Simulation summary

Formula & Space group & Case & Method & Atomic volume [Å³ per atom] & experimental value \\
\hline
A15 vanadium-gallium & - & - & OFR2 & 13 & - \\
NbGa3 & I4/mmm & - & r²SCAN & 16 & volume 15.69 Å³/atom (diffraction) \\
CaNi$_4$O$_8$ & R$\bar{3}$m & +0.5% isotropic strain within the (0001) plane & r²SCAN & 12 & - \\
NaScAs$_2$O$_7$ & C2 & - & mBEEF & 13 & - \\
HfZrO4 & Cmmm & +1% biaxial strain in the (100) plane & PET-MAD-S 1.6 (machine-learned potential) & 13 & - \\
TaNb$_5$Ir$_2$ & I4/mmm & - & MS-PBEl & 17 & - \\
InAl$_4$P$_3$As$_2$ & R3m & pressure: 1.5 GPa & GFN1-xTB (tight binding) & 22 & - \\
TiWAl & Fmm2 & - & HSE06 & 16 & - \\